Computed values

TASK run on GaBN2 [#160] finished: hole effective mass m_h* harmonically averaged over directions = 0.562 m_e
r2SCAN run on Sc5P4S [I4/mmm], at 3 GPa finished: cell parameter a = 3.712 angstrom, unit-cell edge length c = 26.23 angstrom, crystal density = 3.498 g cm⁻³, nearest-neighbor distance averaged over all atoms = 2.597 angstrom, shortest Sc–X distance (X in the first shell) = 2.585 angstrom, longest center-to-vertex distance in the Sc coordination polyhedron = 2.665 angstrom
HSE06 run on SnCsBr3 [#127], +3% (001) biaxial strain finished: cell parameter a = 8.454 angstrom, unit-cell edge length c = 5.823 angstrom, crystal density = 3.921 g cm⁻³, nearest-neighbor distance averaged over all atoms = 3.160 angstrom, shortest Cs–X distance (X in the first shell) = 3.973 angstrom, longest center-to-vertex distance in the Cs coordination polyhedron = 4.227 angstrom [lab value: unstrained SnCsBr3 (P4/mbm): a = 8.179, c = 5.819 Å (270 K, synchrotron X-ray powder diffraction)]
LDA run on Zn2YO6 [#162] (remark: doubtful: the cells may be in different spin or electronic states, so their differences needn't come from the stated change) finished: density of states within about 0.2 eV of the Fermi energy = 1.401 states/eV per atom
LDA run on Bi2HgHf6 [#189], lattice fixed to that of Hf6ZnBi2 finished: calculated VBM–CBM gap = 0.00 eV
r2SCAN run on SnNb15 [#221] finished: atomic volume = 18.2 Å³ per atom
PBEsol run on PtCo4Nb [#216], +1.5% (001) biaxial strain finished: crystal density = 11.88 g cm⁻³, nearest-neighbor distance averaged over all atoms = 2.456 angstrom, shortest Co–X distance (X in the first shell) = 2.325 angstrom, longest center-to-vertex distance in the Co coordination polyhedron = 2.383 angstrom, strain perpendicular to the (001) plane = -1.277 %
r2SCAN run on Cs2ZnS2 [Ibam] finished: crystal density = 4.057 g cm⁻³, nearest-neighbor distance averaged over all atoms = 2.833 angstrom, cell parameter a = 7.272 angstrom, lattice constant b = 13.93 angstrom, unit-cell edge length c = 6.391 angstrom, average distance from the Cs site to its 10 nearest neighbors = 3.675 angstrom
HSE06 run on KLaIn2Cl6 [R3] finished: calculated minimum direct energy gap = 4.733 eV, hole effective mass m_h* harmonically averaged over directions = 2.711 m_e
optPBE-vdW run on AuNaSe2 [#12] finished: atomic volume = 26.8 Å³ per atom [lab value: AuNaSe2 (P21/c): volume 23.74 Å³/atom (diffraction)]
MEAM (force field) run on Ni2Fe7 [#164] finished: atomic volume = 11.7 Å³ per atom
revM11 run on SrAl2O4 [P21], -0.5% biaxial strain in the (010) plane finished: E_onset (α = 10 μm⁻¹) = 12.42 eV, 589 nm reflectivity = 3.554 %, real refractive index (589 nm) = 1.465, extinction coefficient at 589 nm = 0.000, real refractive index (193 nm) = 1.512, extinction coefficient at 193 nm = 0.000 [lab value: unstrained SrAl2O4 (P21): refractive index 1.663 (at 589 nm, greatest principal value)]